First-principles data

| Formula | Space group | Case | Functional | Remark | Result | expt. |
|---|---|---|---|---|---|---|
| Cd3HgTe4 | R3m | uniaxial strain ∥ [1-100]: +2.25% | DFT-PBEsol | - | mean atomic volume 34.5 Å^3/atom | - |
| Ga6N2Sb3As | P1 | - | PET-OMAD-S (machine-learned potential) | - | mean atomic volume 20.5 Å^3/atom | - |
| Al2O3 | P63/mmc | at 12 GPa | DFT-r2SCAN | - | mean atomic volume 8.6 Å^3/atom | Al2O3 (R-3c) at ambient pressure: volume 8.47 Å³/atom (300 K, diffraction) |
| calcite CaCO3 | R-3c | - | DFT-r2SCAN | - | mean atomic volume 12.3 Å^3/atom | volume 12.22 Å³/atom (diffraction) |
| SiGe | P-3m1 | (0001) biaxial strain, ε = +1.5% | M05 | - | calculated minimum direct band gap 1.466 eV | - |
| LiGaO2 | I-42d | - | DFT-PBEsol | - | minimum optical phonon frequency ω_min at the Γ point (imaginary modes negative) 204.3 cm⁻¹; mean κ_lat (T = 300 K) 22.71 W/(m·K); κ_lat ⊥ c at 300 K 19.27 W/(m·K); c-axis phonon thermal conductivity κph at T = 300 K 29.59 W/(m·K); isotopically pure lattice thermal conductivity κ_pure at 300 K, averaged over x, y and z 23.31 W/(m·K) | LiGaO2 (Pna21): thermal conductivity 17 W/(m K) (single crystal, 295 K, 3-omega) |
| BeHgZn3S3Te2 | Cm | - | DFT-PBEsol | - | minimum optical phonon frequency ω_min at the Γ point (imaginary modes negative) 23.73 cm⁻¹ | - |
| BeAg2TiS4 | I-42m | - | DFT-r2SCAN | - | minimum optical phonon frequency ω_min at the Γ point (imaginary modes negative) 48.71 cm⁻¹ | - |
| Au3InSb2 | I4/mmm | - | DFT-HSE06 | - | average DOS within approximately ±0.2 eV of the Fermi level 0.311 states/eV per atom | - |
| Ga3BN2P2 | P-4m2 | - | DFT-PBEsol | - | mean atomic volume 13.3 Å^3/atom | - |
| VNb2 | I4/mmm | constrained to the VMo2 lattice | DFT (LDA) | - | average DOS within approximately ±0.2 eV of the Fermi level 1.373 states/eV per atom; average vF 4.391 10⁵ m/s | - |
| In2Al2SeTe3 | P3m1 | - | rVV10 | - | a-axis length 4.183 Å; lattice constant c 17.31 Å; crystallographic density Dx 4.719 g/cm3; mean nearest-neighbor separation 2.713 Å | - |
| YCu3AgZn2 | Fmm2 | - | r²SCAN+rVV10 | - | ΔEf -0.20 eV/atom | - |
| Ca4La2AlInO2 | I4/mmm | - | DFT-r2SCAN | - | average DOS within approximately ±0.2 eV of the Fermi level 0.161 states/eV per atom | - |
| In4Al2AsPSb4 | C2 | - | AM05 | doubtful: it includes the strain energy of another functional's geometry | mixing enthalpy with respect to Imm2 In2AlPSb2 and Imm2 In2AlAsSb2 -0.602 meV per atom | - |
| Mg3ZnGe2O8 | Cm | - | DFT-r2SCAN | - | crystallographic density Dx 5.171 g/cm3; mean nearest-neighbor separation 1.928 Å; a-axis length 9.599 Å; cell parameter along the b axis 2.859 Å; lattice constant c 9.632 Å; conventional-cell β 90.11 ° | - |